DFT results

Calculations on a neutral Ca-site vacancy (V$_\text{Ca}$) in Al$_{2}$Ni$_{3}$Ca (P6/mmm) (36-atom cell) with DFT-r2SCAN yield a DOS within ~0.4 eV of E$_{F}$ of 0.461 states/eV per atom.

With DFT-PBEsol, we obtain for HfCu$_{2}$P$_{2}$ (C2/m) a DOS within ~0.4 eV of E$_{F}$ of 0.158 states/eV per atom.

Calculations on In$_{2}$V$_{3}$TiC$_{2}$ (P3m1) with BLYP yield a DOS within ~0.4 eV of E$_{F}$ of 0.654 states/eV per atom.

With r2SCAN-L, we obtain for Sc-site Y (Y$_\text{Sc}$) in ScS (P6$_{3}$/mmc) (1 in 18) a DOS within ~0.4 eV of E$_{F}$ of 0.596 states/eV per atom.

Calculations on ordered WTe$_{1.75}$S$_{0.25}$ (Pm) with rVV10 yield a DOS within ~0.4 eV of E$_{F}$ of 0.293 states/eV per atom and an excess enthalpy over a mechanical mixture of Pmn21 WTe$_{2}$ and Pmn21 WS$_{2}$ of 35.55 meV atom⁻¹.

Calculations on Co2FeSi (Fm-3m) with DFT-r2SCAN yield a DOS within ~0.4 eV of E$_{F}$ of 0.348 states/eV per atom and a max. atomic spin moment m$_{s}$ of 3.081 μB. Measurements on Co2FeSi (Fm-3m) find an ordered moment of 2.6 μB (L2_1 full Heusler, for Fe, 300 K, XMCD at L2).

With MGGAC, we obtain for a neutral interstitial O atom (O$_\text{i}$) in Bi$_{2}$NiTi$_{6}$ (P31m) (27-atom cell) a DOS within ~0.4 eV of E$_{F}$ of 0.793 states/eV per atom.

With BEEF-vdW, we obtain for Sr4CaB3PN5 (Pm) (far pair) a DOS within ~0.4 eV of E$_{F}$ of 0.064 states/eV per atom.

Calculations on Si-site As (As$_\text{Si}$) (6-fold site) in MoTaSi (P$\bar{6}$2m) (1 in 9) with DFT-HSE06 yield a DOS within ~0.4 eV of E$_{F}$ of 0.221 states/eV per atom.

Calculations on N-site O (O$_\text{N}$) (site 6 of 8) in Ti$_{5}$Zr$_{2}$HfN$_{8}$ (R3m) (12.5% O) with rSCAN yield a DOS within ~0.4 eV of E$_{F}$ of 0.402 states/eV per atom.

With DFT-HSE06, we obtain for a neutral O-site vacancy (V$_\text{O}$) in NiFeSr$_{2}$O$_{6}$ (Fm$\bar{3}$m) (40-atom cell) (remark: doubtful) a DOS within ~0.4 eV of E$_{F}$ of 0.087 states/eV per atom, an electron spin polarization in an energy window around E$_{F}$ of 90.81 % and a total magnetization of the cell of 18 μB.

Calculations on Co-site Pd (Pd$_\text{Co}$) (site 2 of 3) in NiCo$_{3}$Si$_{2}$ (Pmn2$_{1}$) (1 in 12) with DFT-HSE06 yield a DOS within ~0.4 eV of E$_{F}$ of 0.220 states/eV per atom, an electron spin polarization in an energy window around E$_{F}$ of 4.59 %, a total magnetization of the cell of 13.44 μB and a max. atomic spin moment m$_{s}$ of 1.656 μB.